[PET-OMat-S (machine-learned potential)] cubic Ba₂IrO₆ (Fm3̄m, cubic): volume = 15.9 Å³ per atom
[DFT (PBEsol)] NbMoCdC (P-3m1): volume = 14.8 Å³ per atom
[rMS-RPBEl] tetragonal WAs (I4₁md, tetragonal): volume = 16.1 Å³ per atom
[rigid-ion Morse (force field)] Ge2SnSiO8 (Pmmm), -1% uniaxial strain along [001]: volume = 9.7 Å³ per atom
[MACE-MPA-0 (machine-learned potential)] MnCoGe (P63/mmc): volume = 12.6 Å³ per atom
[MACE-MPA-0+D3(BJ) (machine-learned potential)] trigonal SrRhO₆Br (P312, trigonal): volume = 14.2 Å³ per atom
[PET-OMat-S (machine-learned potential)] cubic Cr₆InSi (Pm3̄, cubic): volume = 12.7 Å³ per atom
[PET-MAD-S 1.6 (machine-learned potential)] Ni3AgSb2Bi (Cm): volume = 18.3 Å³ per atom
[r2SCAN meta-GGA] orthorhombic MoPt₃ (Pmmn, orthorhombic): volume = 15.2 Å³ per atom
[rVV10] orthorhombic ErSBr (Pmmn, orthorhombic): volume = 28.8 Å³ per atom
[PET-OMat-S+D3(BJ) (machine-learned potential)] rhombohedral In₄Te₂SeS (R3m, rhombohedral): volume = 31.3 Å³ per atom
[r2SCAN meta-GGA] rhombohedral Mn₂O₃ (R3̄, rhombohedral), -1% biaxial strain in the (0001) plane: volume = 9.8 Å³ per atom [experimental value: unstrained Mn2O3 (R-3): volume = 9.87 Å³/atom (diffraction)]
[DFT-LDA] M-carbon (C) (C2/m): volume = 5.8 Å³ per atom [experimental value: C (Fd-3m): volume = 5.67 Å³/atom (313 K, diffraction)]
[r2SCAN meta-GGA] orthorhombic Ti₂Pt₃ (Cmcm, orthorhombic), +2.4% uniaxial strain along [001]: volume = 15.8 Å³ per atom
[MACE-MPA-0 (machine-learned potential)] cubic Ti₃ZrO (Pm3̄m, cubic): volume = 15.3 Å³ per atom
[DFT (PBEsol)] Ta5NbS8 (Pm): volume = 18.7 Å³ per atom